{"formula": "Ir2Ni4In2BC", "sg": "No. 139", "xc": "HSE06", "theoretical electronic band gap [eV]": 0.00}
{"formula": "Zr3VC2N2", "sg": "No. 166", "xc": "PBEsol", "remark": "not the ground state; doubtful; without LO-TO splitting", "highest phonon wavenumber at q = 0 (without LO–TO splitting) [cm-1]": 670}
{"formula": "AuSb", "sg": "No. 225", "xc": "r²SCAN", "electron mean free path at room temperature [nm]": 6.636}
{"formula": "CdHgZn2S4", "sg": "Cm", "case": "+1.5% uniaxial strain along [010]", "xc": "GW (G₀W₀@HSE06)", "theoretical direct gap Eg,dir [eV]": 2.377}
{"formula": "CuAgSn", "sg": "No. 166", "xc": "GAM", "DOS near EF (about ±0.2 eV) [states/eV per atom]": 0.351}
{"formula": "Mn2FeGa", "sg": "No. 216", "xc": "PBEsol", "remark": "doubtful", "DOS near EF (about ±0.2 eV) [states/eV per atom]": 0.972, "average vF [10⁵ m/s]": 1.333, "electron spin polarization in an energy window around EF [%]": 88.63, "maximum spin magnetic moment on a single atom [Bohr magnetons]": 2.530}
{"formula": "BaMn2Sn2", "sg": "No. 139", "case": "shear strain of +1.5% between the [100] and [001] directions", "xc": "PBEsol", "remark": "doubtful: a reported test of magnetic order or of stability may not show what is said of it; without LO-TO splitting", "highest phonon wavenumber at q = 0 (without LO–TO splitting) [cm-1]": 218}
{"formula": "ZrNb4", "sg": "No. 12", "case": "lattice parameters set to TiNb4 values", "xc": "r²SCAN", "DOS near EF (about ±0.2 eV) [states/eV per atom]": 1.432}
{"formula": "SnSi7", "sg": "No. 160", "case": "(0001) plane strained biaxially by -3%", "xc": "MS0", "strain energy Es [meV/atom]": 27.99, "average of the two in-plane principal stresses (tension taken as positive) [GPa]": -6.804}
{"formula": "Sr2CaO3", "sg": "No. 164", "case": "(0001) plane strained biaxially by -1%", "xc": "rigid-ion Morse (force field)", "lowest Γ-point phonon frequency excluding acoustic modes (imaginary reported as negative) [cm-1]": 111.4}
{"formula": "MgHg2Te3", "sg": "No. 36", "xc": "HSE06", "theoretical direct gap Eg,dir [eV]": 1.071, "hole effective mass (harmonic mean over directions) [m_0]": 0.224}
{"formula": "MgZn3Se2Te2", "sg": "No. 38", "xc": "PBEsol", "hole effective mass (harmonic mean over directions) [m_0]": 0.238, "Voigt–Reuss–Hill shear modulus [GPa]": 21.37, "Young's modulus (Voigt–Reuss–Hill average) [GPa]": 56.32, "Poisson's ratio from the Hill-averaged bulk and shear moduli": 0.318, "longitudinal sound velocity vl (polycrystalline) [km/s]": 3.988}
{"formula": "3R-WS2", "case": "-2.4% uniaxial deformation along [1-100], cell otherwise fixed", "xc": "GFN1-xTB (tight binding)", "remark": "doubtful: it relaxed to a cell whose proportions differ from the given one's by over 8%; without LO-TO splitting", "highest phonon wavenumber at q = 0 (without LO–TO splitting) [cm-1]": 452, "measured": "unstrained WS2 (P63/mmc): highest zone-centre phonon = 438.3 cm⁻¹ (powder, 300 K, infrared reflectance)"}
{"formula": "Sn3Ge5", "sg": "No. 115", "case": "(110) plane strained biaxially by +1.5%", "xc": "rSCAN", "DOS near EF (about ±0.2 eV) [states/eV per atom]": 0.037}
{"formula": "NaFeO6I", "sg": "No. 149", "xc": "MACE-MPA-0+D3(BJ) (machine-learned potential)", "bulk modulus K [GPa]": 73}
{"formula": "Ti4VMo3C4", "sg": "No. 160", "xc": "PET-MAD-S 1.6 (machine-learned potential)", "remark": "doubtful: the cell is unstable against strain in DFT", "Voigt–Reuss–Hill shear modulus [GPa]": 77.11, "Young's modulus (Voigt–Reuss–Hill average) [GPa]": 204.6, "single-crystal elastic constant C11 [GPa]": 337.8, "single-crystal elastic constant C12 [GPa]": 141.2, "single-crystal elastic constant C13 [GPa]": 117.6, "single-crystal elastic constant C33 [GPa]": 343.8}